{"formula": "tetragonal SnSe (tin selenide)", "sg": "P42/mmc", "xc": "GGA-PBEsol", "elastic stiffness c44 [GPa]": 0.66}
{"formula": "trigonal In5AlAs2Sb4", "sg": "P3m1", "xc": "PET-OMAD-S (machine-learned potential)", "G_H [GPa]": 20.95, "Hill Young's modulus E_H [GPa]": 54.62, "elastic stiffness c11 [GPa]": 76.46, "elastic stiffness c12 [GPa]": 31.02, "elastic stiffness c13 [GPa]": 28.95, "elastic stiffness c33 [GPa]": 85.97}
{"formula": "monoclinic ZrTa2Mo3C6", "sg": "P2/m", "xc": "PET-MAD-S 1.6 (machine-learned potential)", "remark": "without LO-TO splitting", "highest-frequency Γ mode without LO–TO splitting [cm⁻¹]": 677}
{"formula": "orthorhombic W3Mn3B4", "sg": "Amm2", "case": "under uniaxial strain of +3% in the [001] direction", "xc": "MACE-MPA-0 (machine-learned potential)", "energy relative to the unstrained structure [meV per atom]": 7.790, "uniaxial stress (tension positive) [GPa]": 8.217}
{"formula": "ReTe2", "case": "sheet, on the lattice of WTe2", "xc": "GGA-PBEsol", "D(E) averaged from about 0.2 eV below to about 0.2 eV above E_F [states/eV per atom]": 0.911, "spin polarization near E_F [%]": 46.55, "largest on-site spin moment [μB]": 0.705}
{"formula": "tetragonal Ba2ScTaO6", "sg": "P4/mmm", "case": "biaxial ε_∥ = +0.5%, (110) plane", "xc": "GGA-PBE", "remark": "without LO-TO splitting", "highest-frequency Γ mode without LO–TO splitting [cm⁻¹]": 706}
{"formula": "trigonal ordered W0.5Mo0.5Te2", "sg": "P-3m1", "xc": "HSE06@PBE", "calculated energy gap [eV]": 1.14}
{"formula": "orthorhombic ZrTi2MoSi8", "sg": "C222", "case": "under uniaxial strain of -1.2% in the [001] direction", "xc": "GGA-PBE", "a-axis lattice constant [Å]": 8.379, "b lattice parameter [Å]": 8.696, "unit-cell parameter c [Å]": 4.784, "ρ [g/cm3]": 4.836, "mean nearest-neighbor separation [Å]": 2.550, "shortest bond length from Zr to its first coordination sphere [Å]": 2.655}
{"formula": "monoclinic ZrTi3Si2Ge2", "sg": "Pm", "case": "+1.6% biaxial strain in (010), no Poisson relaxation", "xc": "MACE-MPA-0 (machine-learned potential)", "energy relative to the unstrained structure [meV per atom]": 8.352, "direction-averaged in-plane stress σ_ip (positive for tension) [GPa]": 4.947}
{"formula": "HfTi3Si4", "sg": "Pm", "xc": "GGA-PBEsol", "D(E) averaged from about 0.2 eV below to about 0.2 eV above E_F [states/eV per atom]": 0.300}
{"formula": "trigonal SnNCl", "sg": "P3m1", "case": "under uniaxial strain of -3% in the [1-100] direction", "xc": "PBE+D3(BJ)", "mean transverse normal strain [%]": 1.446}
{"formula": "rhombohedral LuGa2AlO6", "sg": "R3", "xc": "HSE06 hybrid DFT", "calculated direct band gap [eV]": 5.165}
{"formula": "trigonal ordered AlSe0.75S0.25", "sg": "P3m1", "case": "biaxial ε_∥ = -0.8%, (0001) plane", "xc": "RPBE+D3+SOC", "calculated energy gap [eV]": 1.33}
{"formula": "β-dimolybdenum nitride", "case": "biaxial ε_∥ = -2.4%, (001) plane", "xc": "GGA-PBEsol", "lattice strain perpendicular to the (001) planes [%]": 2.403}
{"formula": "α-lithium iron phosphate", "case": "under uniaxial strain of +1.5% in the [100] direction", "xc": "GGA-PBEsol", "remark": "not the ground state", "net magnetization [μ_B/atom]": 0.57, "experiment": "unstrained LiFePO4 (orthorhombic olivine, Pnma): saturation moment per atom = 0.6286 μB (single crystal, in a saturating field, 5 K, pulsed-field magnetization)"}
{"formula": "orthorhombic GeSi2O6", "sg": "C222", "case": "-2.25% biaxial strain in (001), no Poisson relaxation", "xc": "GGA-PBEsol", "mean nearest-neighbor separation [Å]": 1.616}